First-principles data

## C15 ZrZn2
r2SCAN meta-GGA results
lattice parameter along the a axis: 7.349 Å
measured: a = 7.396 Å (cubic, X-ray diffraction)

## ordered Ga0.6Al0.4P (R3m, #160), (11-20) slab, film 7.8 angstroms in thickness
GGA-PBE results
mean NN distance: 2.354 Å
height difference between the highest and lowest nuclei in the film: 6.277 Å
shortest interatomic distance d_min: 2.342 Å

## β-tin (I41/amd, #141)
GGA-PBEsol results
density of states within about 0.2 eV of the Fermi energy: 0.452 states/eV per atom
⟨vF⟩: 13.14 10⁵ m/s

## BaCa2PbO (P4/mmm)
GGA-PBE results
remark: doubtful: the cell and its end members may not have kept one structure
mixing energy relative to Ba3PbO and Ca3PbO in the Pm-3m structure: 93.28 meV/atom

## GaAlP2 (P3m1), (11-20) surface, 5.8 Å film
DFT-LDA results
electron affinity: 4.83 eV

## wurtzite GaN (P63mc), (10-10) surface, 8.4 Å film
GGA-PBE results
electron affinity: 4.14 eV
measured: electron affinity 4.06 eV ((10-10) face, scanning tunnelling spectroscopy in vacuum)

## MgZn3Ge4O12 (C2, #5)
GGA-PBE results
mean atomic volume: 12.2 Å3/atom

## LuS (P63/mmc), (10-10) surface, 18.8 Å film
vdW-DF2 results
remark: doubtful: it includes the strain energy of another functional's geometry
surface energy per unit area: 0.84 J m⁻²

## InGaO3 (R-3, #148), (0001) slab, film 9.5 angstroms in thickness
SevenNet-l3i5 (machine-learned potential) results
surface energy per unit area: 0.96 J m⁻²

## Li4Mg3Hg (Im-3m)
r2SCAN meta-GGA results
formation enthalpy: -0.14 eV/atom

## ordered GeS0.5Se0.5 (Pmc21, #26), 2D slab, 3-layer-thick film
rev-vdW-DF2 results
remark: doubtful
electron affinity: 3.69 eV

## rubidium hexafluoronickelate(IV) (Fm-3m, #225), (110) slab, film 5.9 angstroms in thickness
GGA-PBEsol results
electron affinity: 5.91 eV

## PbCdSTe (R3m, #160)
GGA-PBE results
formation enthalpy: -0.40 eV/atom

## ZrSnSe3S, 2D slab
HSE06 hybrid DFT results
VBM depth below vacuum: 6.54 eV

## BaPbSn2O6 (Amm2, #38), Pb_Sn[0], 30-atom supercell
HSE06@PBE results
calculated widest gap in the density of states around EF: 1.785 eV
calculated occupied-unoccupied gap: 1.785 eV

## NiCuAl3 (P3m1)
GGA-PBE results
elastic modulus C33: 271.6 GPa
elastic modulus C44: 79.57 GPa
isotropic Poisson ratio (VRH): 0.223
speed of sound (longitudinal, polycrystalline): 6.951 km/s
isotropic aggregate VS: 4.149 km/s
Debye temperature from elastic wave velocities: 562.1 K

## Pd3PtAl3Ge (R3, #146)
MACE-MPA-0 (machine-learned potential) results
formation enthalpy: -0.83 eV/atom

## LiHg3 (P63/mmc, #194), (0001) slab, film 4.7 angstroms in thickness
rev-vdW-DF2 results
remark: doubtful: it includes the strain energy of another functional's geometry
surface energy per unit area: 0.43 J m⁻²

## sodium hexafluoroarsenate, film with its surfaces parallel to the (001) planes, thickness t ≈ 8 Å (ordered-cell indices), H substitution at the outermost F sites
HSE06 hybrid DFT results
calculated minimum direct energy gap: 7.668 eV

## Si2GeSn (P3m1), (11-20) surface, 6.1 Å film, hydrogen-capped
DFT-LDA results
electron affinity: 3.16 eV

## PdAuSn8 (C222, #21)
r²SCAN+rVV10 results
formation enthalpy: -0.10 eV/atom

## lithium calcium germanate (I-42m, #121)
GGA-PBEsol results
mean atomic volume: 10.8 Å3/atom
measured: volume 10.89 Å³/atom (diffraction)

## ordered Ga0.5Al0.5N (P3m1, #156)
LAK results
calculated widest gap in the density of states around EF: 3.809 eV
calculated occupied-unoccupied gap: 3.809 eV

## Cs2MnTe2 (C2/c), K substituting for Cs, 1 in 12
r2SCAN meta-GGA results
lattice parameter along the a axis: 10.71 Å
cell parameter along the b axis: 15.33 Å
unit-cell edge length c: 7.138 Å
doped-site bond distance d_avg, averaged over the 10 nearest neighbours: 3.950 Å
per-atom volume change ΔV/V0: -1.252 %